DFT results

BBe2F2KO3 in R-3c, under +4.5% shear between [11-20] and [0001] by PBEsol -> calculated bandgap energy 6.13 eV; vs measured: unstrained BBe2F2KO3 (R32): optical gap 9.7 eV (7 K, lowest)
YO2 in C2/m by HSE06 -> calculated bandgap energy 5.78 eV
C2Y3 in R-3m, (11-20)-plane biaxial strain: +1.6% by r2SCAN -> calculated bandgap energy 0.00 eV
GaInMo2O8 in Imm2, at a pressure of 2.5 GPa by r2SCAN -> calculated bandgap energy 0.00 eV